Computed values

[PET-OMat-S (machine-learned potential)] TaHfSiGe (P21/m, #11): cell volume per atom = 16.9 A^3/atom
[HSE06] Cr3Co4Sn2 (P-3m1) (remark: not the ground state; doubtful): cell volume per atom = 14.6 A^3/atom
[PBEsol] AlGa2As3 (Cmc21, #36), Cmc21 ordering, 33% unlike pairs: cell volume per atom = 22.8 A^3/atom
[rev-vdW-DF2] InB3N3Sb (P3m1): cell volume per atom = 10.6 A^3/atom
[HSE06] Co2Ti3Ge4 (C2/m): cell volume per atom = 14.4 A^3/atom
[PBEsol] In2Si2O7 (Fd-3m), +2% biaxial strain in the (001) plane: cell volume per atom = 9.9 A^3/atom; vs experimental value: unstrained In2Si2O7 (C2/m): volume 11.89 Å³/atom (300 K, diffraction)
[vdW-DF3-opt2] ZrRhAl5 (P4/mmm), -2.4% biaxial strain in the (100) plane: cell volume per atom = 16.4 A^3/atom
[PBEsol] GaCu2Mn (F-43m, #216): cell volume per atom = 12.4 A^3/atom
[r2SCAN] ScY3O6 (R-3, #148), +4.5% [0001] uniaxial strain: cell volume per atom = 14.4 A^3/atom
[PBEsol] Ru2V3 (C2/m, #12): cell volume per atom = 13.0 A^3/atom
[r2SCAN] In3AlMo2Sc (Fmm2, #42): cell volume per atom = 19.1 A^3/atom
[PBEsol] orthorhombic Al6Mn, -2.25% [001] uniaxial strain: cell volume per atom = 14.9 A^3/atom
[BEEF-vdW] TaV5Rh2 (P-4m2), +2% biaxial strain in the (001) plane: cell volume per atom = 14.8 A^3/atom
[LDA] NbIr3 (P63/mmc): cell volume per atom = 14.4 A^3/atom; vs experimental value: NbIr3 (Pm-3m): volume 14.72 Å³/atom (diffraction)
[r2SCAN] Cu2InGaTe4 (Fmm2): cell volume per atom = 28.8 A^3/atom
[r2SCAN] Zn2Hg2MgTe5 (R3m, #160), R3m ordering, 29% unlike pairs: cell volume per atom = 32.3 A^3/atom
[r2SCAN] TaWMo2Co12 (P-6m2), -2% biaxial strain in the (0001) plane: cell volume per atom = 11.1 A^3/atom
[r2SCAN] Pt3Cu2 (R-3m): cell volume per atom = 14.0 A^3/atom
[MACE-MPA-0 (machine-learned potential)] Pb6MoW3O18 (R3): cell volume per atom = 17.6 A^3/atom
[PBEsol] Rh2Pd3 (R-3m), at 4 GPa: cell volume per atom = 13.9 A^3/atom
[PBEsol] Hg3Zn2S5 (I-4m2), +0.5% uniaxial strain along [001]: cell volume per atom = 22.8 A^3/atom
[r2SCAN] In6Mg2SrBa (C222, #21), under biaxial strain of -3% in the (001) plane: cell volume per atom = 27.6 A^3/atom
[HSE06] Ru2Co7Y3 (R-3m, #166): cell volume per atom = 16.4 A^3/atom
[PBEsol] Mg2Zn2S3Te (R3m): cell volume per atom = 23.1 A^3/atom